Q: What does PET-OMat-S (machine-learned potential) give for CaAuNiGe<sub>2</sub> in I-4m2, #119?
A: The elastic modulus C<sub>44</sub> is 19.80 GPa, the Poisson's ratio ν<sub>H</sub> in the Hill approximation is 0.373, the aggregate compressional wave velocity V<sub>P</sub> is 3.713 km s⁻¹, the S-wave velocity of the polycrystalline material is 1.671 km s⁻¹ and the elastic Debye temperature θ<sub>D</sub> is 210.6 K.

Task: estimate the r2SCAN result for inverse perovskite Ti<sub>3</sub>InN (+2% (001) biaxial strain, out-of-plane dimension fixed) (remark: without LO-TO splitting).
Answer: highest-frequency Γ mode without LO–TO splitting 549 cm⁻¹

Q: What does HSE06 give for Mo<sub>3</sub>N<sub>2</sub> in R-3m, #166?
A: The mean atomic volume is 11 Å^3/atom.

Task: estimate the PBEsol+D3(BJ) result for SiCN2 in Pmn21 (+1% biaxial strain in the (001) plane).
Answer: direction-averaged optical dielectric constant 5.579 and directionally averaged long-wavelength refractive index 2.362

Q: What does HSE06+D3 give for S in Cmme, #67 (remark: without LO-TO splitting)?
A: The highest-frequency Γ mode without LO–TO splitting is 773 cm⁻¹.
In the lab, S (orthorhombic S8, Fddd) shows a highest zone-centre phonon of 470 cm⁻¹ (powder, Raman).

Q: What does PBEsol give for Ag2GaAlS4 in I-4?
A: The electron band mass is 0.18 m0.

Task: estimate the HSE06 result for IrAg<sub>5</sub> in Cmmm, #65.
Answer: min. optical phonon freq. at Γ (imag. as negative) 95.07 cm⁻¹

Task: estimate the PET-OMAD-S (machine-learned potential) result for NaRb<sub>2</sub>TlF<sub>6</sub> in R-3, #148 ((0001) biaxial strain, ε = -0.75%).
Answer: energy relative to the unstrained structure 0.348 meV atom⁻¹ and mean in-plane stress (negative in compression) -0.429 GPa

Q: What does PET-OMAD-S+D3(BJ) (machine-learned potential) give for HBr phase III (at 1 gigapascals)?
A: The mean atomic volume is 18 Å^3/atom.
Measurements on HBr (Cmc21) at ambient pressure find a volume of 23.36 Å³/atom (diffraction).

Task: estimate the HSE06 result for Ti2Al in P63/mmc.
Answer: enthalpy of formation -0.4 eV per atom

Q: What does r2SCAN give for Cs<sub>4</sub>TlBr<sub>5</sub> in I4, #79 ((001) biaxial strain, ε = +0.5%)?
A: The static relative permittivity is 8.

Q: What does r2SCAN give for Y<sub>3</sub>ZnAl<sub>3</sub>Si<sub>2</sub> in P-62m, #189?
A: The near-Fermi-level density of states (DOS, window half-width ≈ 0.2 eV) is 0.357 states/eV per atom.

Q: What does r2SCAN give for SrVP<sub>2</sub>O<sub>8</sub> in C2/m, #12?
A: The lattice parameter along the a axis is 7.964 Å, the unit-cell edge length b is 5.199 Å, the lattice parameter c is 7.363 Å, the ρ<sub>calc</sub> is 3.590 g/cm^3, the avg. NN distance r<sub>NN</sub> is 1.644 Å and the lattice angle β of the conventional cell is 94.58 °.

Q: What does MACE-MPA-0 (machine-learned potential) give for AgBPbO<sub>4</sub> in I-4, #82?
A: The mean atomic volume is 15 Å^3/atom.

Q: What does HSE06 give for chalcopyrite MgSnP<sub>2</sub> (ε_[110] = +3.6%, uniaxial)?
A: The calculated E<sub>g</sub> is 2.0 eV.

Task: estimate the PBEsol result for L12 Ni<sub>3</sub>Al ((110) biaxial strain, ε = +1.2%).
Answer: magnetic moment 0.2 μB per atom
In the lab, unstrained Ni3Al (L12, Pm-3m) shows a saturation moment per atom of 0.0575 μB.

Q: What does r2SCAN give for KHg<sub>2</sub>InSe<sub>4</sub> in I222, #23 (remark: without LO-TO splitting)?
A: The highest-frequency Γ mode without LO–TO splitting is 240 cm⁻¹.

Q: What does r2SCAN give for cubic perovskite SrFeO3 in Pm-3m (remark: without LO-TO splitting)?
A: The highest-frequency Γ mode without LO–TO splitting is 537 cm⁻¹.
Experimentally, it has a highest zone-centre phonon of 559 cm⁻¹ (cubic perovskite, 300 K, far-infrared ellipsometry).

Q: What does r2SCAN give for MgScHf in P4/nmm, #129?
A: The phonon-limited in-plane resistivity ρ<sub>ab</sub> at 300 K is 30.28 μΩ cm, the ρ<sub>ph</sub>(300 K) along c is 100.1 μΩ cm, the electron-phonon interaction constant lambda is 0.457 and the mean free path of electrons at 300 K is 7.872 nm.

Task: estimate the CAM-B3LYP result for YBiO<sub>3</sub> in R3c, #161.
Answer: calculated E<sub>g</sub> 7.5 eV
Measurements on YBiO3 (defective fluorite-type cubic, Fm-3m) find a smallest direct gap of 3.6 eV (film, spectroscopic ellipsometry and optical transmission).

Task: estimate the r2SCAN+SOC result for Fr<sub>2</sub>Ag<sub>3</sub>Cl<sub>5</sub> in C2/m, #12 (remark: doubtful: it includes the strain energy of another functional's geometry).
Answer: enthalpy of formation -1.3 eV per atom

Q: What does PBEsol give for Mg<sub>2</sub>Hg<sub>2</sub>ZnS<sub>5</sub> in I-4m2, #119?
A: The enthalpy of formation is -0.8 eV per atom.

Q: What does PBEsol on HSE06 bands+SOC give for SrBe<sub>2</sub>P<sub>2</sub> in I4/mmm, #139?
A: The isotropically averaged electron mobility μ<sub>e</sub> at 300 K is 109.6 cm2/V·s, the 300 K electron mobility parallel to the basal plane is 129.4 cm2/V·s, the electron mobility μ<sub>e</sub> in the c direction at 300 K is 70.07 cm2/V·s, the Tr(μ<sub>h</sub>)/3 at T = 300 K is 63.85 cm2/V·s, the hole mobility in the ab plane at 300 K is 83.84 cm2/V·s and the 300 K hole mobility along the crystallographic c axis is 23.87 cm2/V·s.

Q: What does evGW0@PBEsol give for BaCu<sub>2</sub>Se<sub>2</sub> in P-3m1, #164?
A: The calculated smallest valence-to-conduction band gap at the same k-point is 1.165 eV.
In the lab, BaCu2Se2 (Pnma) shows a band gap of 1.63 eV (diffuse reflectance).

Task: estimate the rVV10 result for OF<sub>2</sub> in I4<sub>1</sub>/amd, #141 (at 2 gigapascals) (remark: doubtful: two programs disagree under rVV10).
Answer: calculated E<sub>g</sub> 2.3 eV

Q: What does OFR2 give for NbMoN2 in Pnnm (remark: doubtful: it includes the strain energy of another functional's geometry)?
A: The enthalpy of formation is -1.0 eV per atom.

Task: estimate the PBEsol+D3(BJ) result for Ba<sub>2</sub>HfSe<sub>4</sub> in I4/mmm, #139.
Answer: min. optical phonon freq. at Γ (imag. as negative) -49.37 cm⁻¹

Task: estimate the r2SCAN result for BaCuZnAl in R3m, #160.
Answer: near-Fermi-level density of states (DOS, window half-width ≈ 0.2 eV) 0.566 states/eV per atom, average Fermi velocity 4.749 10⁵ m/s, intraband plasma frequency ω<sub>p</sub> (isotropic average) 4.537 eV, ħω_p,ab 5.089 eV, c-axis Drude plasma frequency 3.157 eV and orientation-averaged ρλ product 16.65 10⁻¹⁶ Ω m²

Task: estimate the r2SCAN result for RuCd<sub>2</sub> in P4/mmm, #123.
Answer: c-axis resistivity–mean free path product 12.72 10⁻¹⁶ Ω m²

Q: What does LDA give for TiGe in P213?
A: The near-Fermi-level density of states (DOS, window half-width ≈ 0.2 eV) is 0.945 states/eV per atom.

Q: What does PET-MAD-S 1.6 (machine-learned potential) give for NbTa<sub>2</sub> in Fd-3m, #227?
A: The bulk modulus is 153 GPa.

Q: What does r2SCAN+D3(BJ)-ATM give for GaAlNAs in P3m1 (at 9 GPa)?
A: The mean atomic volume is 15 Å^3/atom.